Computed values

- hexagonal ZnSn3 [P6_3/mmc]: GGA-PBEsol average volume per atom 23.8 A^3/atom
- InAlO3 [Cm]: SCAN (remark: doubtful) hole effective mass (harmonic mean over directions) 2.901 mₑ
- La2YLuO6 [P3m1], -1.5% biaxial strain in the (0001) plane: GGA-PBE computed band gap Eg 4.15 eV
- stannite-type Cu2FeGeS4: SevenNet-0 (machine-learned potential) (remark: not the ground state) average volume per atom 18.7 A^3/atom; vs experimental value: volume 18.63 Å³/atom (diffraction)